Computed values

beta-Ag₃VO₄ / MS1 / volume 15.6 Å³ per atom [experimental value: Ag3VO4 (C2/c): volume = 14.58 Å³/atom (100 K, diffraction)]
ZrAuIn [F-43m, #216] / PET-OMAD-S (machine-learned potential) / volume 22.0 Å³ per atom
CaYCo [Cmcm, #63], FM ordering / PBEsol / volume 25.8 Å³ per atom
Ga3Al3Sb2PAs3 [Cm], +1.5% uniaxial strain along [100] / PBEsol / volume 24.4 Å³ per atom
C₃H₅NTe₂ [P-1, #2], at 1 GPa / r2SCAN+D3(BJ) / volume 13.8 Å³ per atom
rock-salt TaN / LAK / volume 10.9 Å³ per atom [experimental value: TaN (P6/mmm): volume = 11.31 Å³/atom (diffraction)]
Co₂PdGeSi₂ [P4/mmm, #123], at 6 GPa / PET-OMat-S (machine-learned potential) (remark: doubtful: it relaxed to a cell whose proportions differ from the given one's by over 8%) / volume 12.2 Å³ per atom
Co₂Al₃ [P-3m1, #164] / MEAM (force field) / volume 13.6 Å³ per atom
ZnAlSbSe [R3m] / optPBE-vdW / volume 27.4 Å³ per atom
CaYSeS [R3m] / r²SCAN / volume 23.3 Å³ per atom
MnPdN₂ [I-42d, #122], uniaxial [100] strain of -2.4% / PET-MAD-S 1.6 (machine-learned potential) / volume 11.1 Å³ per atom
Ni₃Cu₅ [P4mm, #99], uniaxial [110] strain of +2% / PBEsol / volume 11.1 Å³ per atom
C₃H₉ClSn [P2₁/m, #11] / r2SCAN+D3(BJ) / volume 11.6 Å³ per atom
NaLaZr2O6 [R3] / HSE06 / volume 13.5 Å³ per atom
Mn₃Co₄Si [I4/mmm, #139] / PBEsol / volume 10.9 Å³ per atom
Sc₂CrPd₉ [P4/mmm, #123] / PBEsol / volume 14.9 Å³ per atom